Heusler Ni₂MnGe by r²SCAN -> volume 12.0 Å³ per atom
TaRh₂Zn [I4/mmm, No. 139] by r²SCAN -> theoretical band gap 0.00 eV
hexagonal strontium manganite [P6₃/mmc, No. 194] by r2SCAN+U -> largest atomic moment 2.51 μB, magnetisation 0.00 T, lead of parallel spins over the best other order -71 meV per magnetic atom [experiment: SrMnO3 (Pm-3m): ordered moment 2.6 μB (for Mn, 77 K, neutron diffraction)]
VW₂Ir₄Ga [Pmm2, No. 25] by r²SCAN -> largest atomic moment 1.09 μB, magnetisation 0.00 T, size of the spin polarisation at Fermi level 0.0 %, lead of parallel spins over the best other order -46 meV per magnetic atom